How well do first-principles methods describe T′-phase Pr2CuO4?

Debye temperature. Calculations give 427 K with DFT-r2SCAN. Experiment gives 361 K (single crystal, calorimetric, small-mass calorimetry).

Lattice constant a. Calculations give 3.97 Å with DFT-PBE. Measurements give 3.96 Å (298 K, X-ray powder diffraction).

Volume. Calculations give 14.03 Å³/atom with DFT-r2SCAN, 14.22 Å³/atom with PET-OMat-S (machine-learned potential), 14.06 Å³/atom with r2SCAN+U, 13.91 Å³/atom with r2SCAN+U+rVV10, 13.42 Å³/atom with DFT-PBE and 14.25 Å³/atom with MACE-MPA-0 (machine-learned potential). In the lab it is 13.69 Å³/atom (diffraction).